Computed values

Within PBEsol, chalcopyrite LiInS2 (I-42d) is found to have a volume of 23 Å³/atom. In the lab, LiInS2 (Pna21) shows a volume of 22.43 Å³/atom (diffraction).
PdNi2 (P-3m1) was studied in EAM (force field), where its bulk modulus equals 144 GPa.
Within vdW-DF-cx, NaMo6Se8 (R-3) (+2% biaxial strain in the (10-10) plane) is found to have a density of states within about 0.4 eV of the Fermi level of 0.524 states/eV per atom.
Within PET-OMat-S (machine-learned potential), RuCu (P-6m2) is found to have an energy of formation of 0.3 eV/atom.
Within GFN1-xTB (tight binding), GeSi3C3Sn (P3m1) (at 3 GPa) is found to have a volume of 14 Å³/atom.
alpha-Si3N4 (P31c) (+1.5% biaxial strain in the (0001) plane) was studied in GFN1-xTB (tight binding) (remark: doubtful), where its hole mass (harmonic mean over directions) equals 2.524 m_e.
Within PBE, TaAsO5 (Pnma) (shear strain of +2.4% between the [100] and [001] directions) is found to have a calculated band gap of 3.0 eV.
CdCl2-type NiCl2 (R-3m) (under 3 GPa) was studied in PBEsol, where its calculated band gap equals 0.7 eV. As measured, NiCl2 (R-3m) at ambient pressure has a band gap of 4.7 eV (single crystal, 100 K, photoconductivity).
Ba2PCl (R-3m) (+4.5% uniaxial strain along [1-100]) was studied in LDA, where its energy relative to the unstrained cell equals 9.542 meV/atom and its uniaxial stress, positive in tension equals 2.173 GPa.
Within PBEsol, KNaH2O2 (Pm) (remark: doubtful) is found to have a hole mass (harmonic mean over directions) of 1.597 m_e.
Within r2SCAN, CdAs (Fm-3m) is found to have a density of states within about 0.2 eV of the Fermi level of 0.540 states/eV per atom, a mean Fermi velocity of 8.995 10⁵ m/s and an energy relative to the Pbca structure of 222.4 meV/atom.
Hf2SiN4 (R3m) was studied in WC (remark: doubtful: the gap is so narrow that the bands may be crossed or inverted), where its calculated band gap equals 0.1 eV.
AlB2P3 (P3m1) (uniaxially strained by +0.5% along [0001]) was studied in PBE, where its energy relative to the unstrained cell equals 0.323 meV/atom and its uniaxial stress, positive in tension equals 1.487 GPa.
Ca2Br3I (P-6m2) was studied in SevenNet-0 (machine-learned potential), where its volume equals 43 Å³/atom.
Within PBE+rVV10L, face-centered cubic Au is found to have a density of states within about 0.2 eV of the Fermi level of 0.290 states/eV per atom, a mean Fermi velocity of 13.25 10⁵ m/s, a shear modulus (Hill average) of 21.16 GPa, a Young's modulus (Hill average) of 60.67 GPa, an elastic constant C11 of 168.4 GPa and an elastic constant C12 of 144.7 GPa. As measured, it has a shear modulus of 27 GPa (polycrystal, pure, annealed), a Young's modulus of 79 GPa, a C11 of 186 GPa (fcc) and a C12 of 163.1 GPa (fcc, 298 K).
Within rev-vdW-DF2, MnPTe3 (C2/m) is found to have a net moment of 0.0 μB/atom.